DFT results

At the PBEsol level, Hf5SiN8 (R-3m) (at 5 GPa) shows an a of 6.273 Å, a c lattice constant of 14.72 Å, a density of 10.25 g/cm^3, an average nearest-neighbor distance of 2.013 Å, a shortest Hf–neighbor distance in the first coordination shell of 1.969 Å and a longest Hf–neighbour distance in the first coordination sphere of 2.154 Å. At the HSE06@PBE level, SrCaGe (Pnma) shows a calculated E$_{gap}$ of 0.9 eV. At the PET-MAD-S 1.6 (machine-learned potential) level, Sc$_2$InN$_3$ (C2/m, no. 12) (+2.4% biaxial strain in the (001) plane) shows an energy difference ΔE with respect to the unstrained lattice of 14.63 meV per atom and a ⟨σ$_∥$⟩ (tension positive) of 7.822 GPa. According to PBE, CuAu-I-type MnPd (remark: not the ground state) has a cell volume per atom of 15 Å^3/atom. When MnPd (P4/mmm) is measured, the volume is 14.84 Å³/atom (diffraction). At the PBE level, Li2TiWO6 (R3) shows a harmonic average of the effective mass of holes over crystal directions of 1.929 m₀. According to PBE+D4, cubic BN (-3% uniaxial strain along [111]) has a cell volume per atom of 6 Å^3/atom. When unstrained BN (F-43m) is measured, the volume is 5.91 Å³/atom (diffraction). At the PBE0@PBE level, MgZn$_5$O$_6$ (P$\bar{4}$m2, no. 115) shows a calculated smallest valence-to-conduction band gap at the same k-point of 3.385 eV. At the PBE+D3(BJ) level, TaZrS4 (P2/m) shows a formation energy from the elements of -1.4 eV/atom.